DFT results

We ran PET-OMat-S (machine-learned potential) on chalcopyrite ZnSnAs2 and found that its shear modulus (VRH average) is 27.61 GPa, its Young's modulus E in the Hill approximation is 70.13 GPa, its C11 is 73.23 GPa, its C12 is 39.25 GPa, its C13 is 39.10 GPa and its C33 is 75.86 GPa. As measured, it has a Young's modulus of 98 GPa.
When CdSc2O4 (Fd-3m) is calculated with DFT-PBE, the shear modulus (VRH average) is 56.61 GPa, the Young's modulus E in the Hill approximation is 149.6 GPa, the C11 is 189.7 GPa, the C12 is 115.0 GPa and the C44 is 74.84 GPa.
We ran DFT-PBEsol on NaBiO3 (R3c) (cell parameters taken from NaNbO3) and found that its shear modulus (VRH average) is 57.30 GPa, its Young's modulus E in the Hill approximation is 153.3 GPa, its C11 is 248.3 GPa, its C12 is 124.5 GPa and its C13 is 123.4 GPa.
When cubic GaAs is calculated with GFN1-xTB (tight binding), the shear modulus (VRH average) is 29.06 GPa, the Young's modulus E in the Hill approximation is 74.32 GPa, the C11 is 83.48 GPa, the C12 is 42.30 GPa, the C44 is 36.60 GPa and the Poisson's ratio (Voigt–Reuss–Hill average) is 0.279. As measured, it has a shear modulus of 46.6 GPa, a Young's modulus of 116 GPa, a C11 of 119 GPa (zincblende, 300 K, recommended value), a C12 of 54.8 GPa, a C44 of 60 GPa and a Poisson's ratio of 0.244 (isotropic average of measured elastic constants).
When PbCdS2 (R-3m) (cell parameters taken from PbZnS2) is calculated with DFT-PBEsol, the shear modulus (VRH average) is 34.75 GPa, the Young's modulus E in the Hill approximation is 94.51 GPa, the C11 is 157.5 GPa, the C12 is 81.29 GPa and the C13 is 97.34 GPa.
When In2GaAlSb4 (Cm) is calculated with DFT-PBEsol (remark: doubtful), the shear modulus (VRH average) is 22.29 GPa, the Young's modulus E in the Hill approximation is 57.58 GPa, the Poisson's ratio (Voigt–Reuss–Hill average) is 0.292, the calculated Vickers hardness (empirical relation) is 3.365 GPa, the polycrystalline longitudinal sound velocity is 3.775 km/s and the transverse elastic wave velocity in the polycrystal is 2.047 km/s.
We ran SevenNet-l3i5 (machine-learned potential) on InGaAsBi (P3m1) and found that its shear modulus (VRH average) is 11.96 GPa, its Young's modulus E in the Hill approximation is 32.42 GPa, its C11 is 47.59 GPa, its C12 is 28.36 GPa, its C13 is 29.50 GPa and its C33 is 73.04 GPa.
When GaScSi2O7 (C2) is calculated with SevenNet-l3i5 (machine-learned potential), the shear modulus (VRH average) is 67.93 GPa, the Young's modulus E in the Hill approximation is 178.1 GPa, the Poisson's ratio (Voigt–Reuss–Hill average) is 0.311, the polycrystalline longitudinal sound velocity is 8.049 km/s, the transverse elastic wave velocity in the polycrystal is 4.216 km/s and the θD^el is 628.0 K.
When In2Ga2SbAs3 (Pm) is calculated with MACE-MPA-0+D3(BJ) (machine-learned potential), the shear modulus (VRH average) is 24.18 GPa and the Young's modulus E in the Hill approximation is 63.55 GPa.
We ran MACE-MPA-0 (machine-learned potential) on Sc4YN5 (R-3m) and found that its shear modulus (VRH average) is 150.1 GPa, its Young's modulus E in the Hill approximation is 352.9 GPa, its C11 is 380.1 GPa, its C12 is 82.67 GPa, its C13 is 75.34 GPa and its C33 is 405.0 GPa.
We ran PET-OMAD-S (machine-learned potential) on ferroelectric orthorhombic HfO2 and found that its shear modulus (VRH average) is 112.6 GPa, its Young's modulus E in the Hill approximation is 287.9 GPa and its energy per atom referenced to the P21/c structure is 22.67 meV atom⁻¹. Measurements on HfO2 (P21/c) find a shear modulus of 109.2 GPa (powder, sonic resonance at room temperature). Measurements on HfO2 (monoclinic, P21/c) find a Young's modulus of 240 GPa (298 K).
We ran revPBE on GeSiO3 (Pm-3m) and found that its shear modulus (VRH average) is 120.3 GPa, its Young's modulus E in the Hill approximation is 299.9 GPa, its C11 is 285.7 GPa, its C12 is 151.9 GPa and its C44 is 178.2 GPa.
When YTlO3 (R32) is calculated with MACE-MPA-0 (machine-learned potential), the shear modulus (VRH average) is 37.01 GPa, the Young's modulus E in the Hill approximation is 101.2 GPa, the C11 is 211.2 GPa, the C12 is 126.3 GPa, the C13 is 93.17 GPa and the C33 is 142.7 GPa.
When Mo2Fe2N (P4/mmm) is calculated with MACE-MPA-0 (machine-learned potential), the shear modulus (VRH average) is 88.92 GPa, the Young's modulus E in the Hill approximation is 233.1 GPa, the C11 is 308.6 GPa, the C12 is 188.2 GPa, the C13 is 109.9 GPa and the C33 is 414.1 GPa.
When Cu2CdZnO4 (Cm) is calculated with MACE-MPA-0 (machine-learned potential), the shear modulus (VRH average) is 20.82 GPa, the Young's modulus E in the Hill approximation is 58.67 GPa, the Poisson's ratio (Voigt–Reuss–Hill average) is 0.409, the polycrystalline longitudinal sound velocity is 4.803 km/s, the transverse elastic wave velocity in the polycrystal is 1.887 km/s and the θD^el is 270.1 K.
When Sr2F3Cl (R3m) is calculated with DFT-PBEsol, the shear modulus (VRH average) is 18.84 GPa, the Young's modulus E in the Hill approximation is 49.48 GPa, the C11 is 84.66 GPa, the C12 is 32.68 GPa and the C13 is 26.48 GPa.
When hexagonal CdTe (Cmc21 symmetry before relaxation) is calculated with DFT-PBEsol, the shear modulus (VRH average) is 13.80 GPa, the Young's modulus E in the Hill approximation is 37.31 GPa, the C11 is 60.97 GPa, the C12 is 34.94 GPa and the C13 is 28.27 GPa. Measurements on CdTe (F-43m) find a shear modulus of 13.9 GPa (polycrystal) and a Young's modulus of 36.5 GPa (polycrystal, 298 K, hot-pressed).
When Y2MgP2Br2 (R3m) is calculated with PET-OMat-S (machine-learned potential), the shear modulus (VRH average) is 12.48 GPa, the Young's modulus E in the Hill approximation is 33.35 GPa, the C11 is 66.29 GPa, the C12 is 35.70 GPa, the C13 is 19.93 GPa and the C33 is 39.09 GPa.
We ran DFT (LDA) on Ga2PSb (P-4m2) and found that its shear modulus (VRH average) is 42.06 GPa, its Young's modulus E in the Hill approximation is 104.9 GPa, its C11 is 133.0 GPa, its C12 is 25.31 GPa, its C13 is 48.54 GPa and its C33 is 111.4 GPa.
We ran PET-MAD-S 1.6 (machine-learned potential) on NbW3CN3 (P3m1) and found that its shear modulus (VRH average) is 138.6 GPa, its Young's modulus E in the Hill approximation is 359.9 GPa, its C11 is 478.4 GPa, its C12 is 188.2 GPa, its C13 is 181.4 GPa and its C33 is 632.1 GPa.
We ran MACE-MPA-0 (machine-learned potential) on Pb2SnTiO6 (Pmm2) and found that its shear modulus (VRH average) is 33.32 GPa, its Young's modulus E in the Hill approximation is 86.76 GPa, its Poisson's ratio (Voigt–Reuss–Hill average) is 0.302, its polycrystalline longitudinal sound velocity is 3.933 km/s, its transverse elastic wave velocity in the polycrystal is 2.095 km/s and its θD^el is 283.8 K.
When K2TaVS6 (P4/mmm) is calculated with SevenNet-0 (machine-learned potential), the shear modulus (VRH average) is 29.74 GPa, the Young's modulus E in the Hill approximation is 77.64 GPa, the C11 is 126.0 GPa, the C12 is 40.51 GPa, the C13 is 40.01 GPa and the C33 is 107.3 GPa.
When AgCuCl2 (R3m) is calculated with GFN1-xTB (tight binding), the shear modulus (VRH average) is 7.53 GPa, the Young's modulus E in the Hill approximation is 21.47 GPa, the C11 is 56.74 GPa, the C12 is 40.44 GPa and the C13 is 42.95 GPa.
When Ba2TiPbO6 (Amm2) is calculated with MACE-MPA-0+D3(BJ) (machine-learned potential), the shear modulus (VRH average) is 54.53 GPa, the Young's modulus E in the Hill approximation is 137.5 GPa, the Poisson's ratio (Voigt–Reuss–Hill average) is 0.261, the polycrystalline longitudinal sound velocity is 4.905 km/s, the transverse elastic wave velocity in the polycrystal is 2.791 km/s and the θD^el is 375.8 K.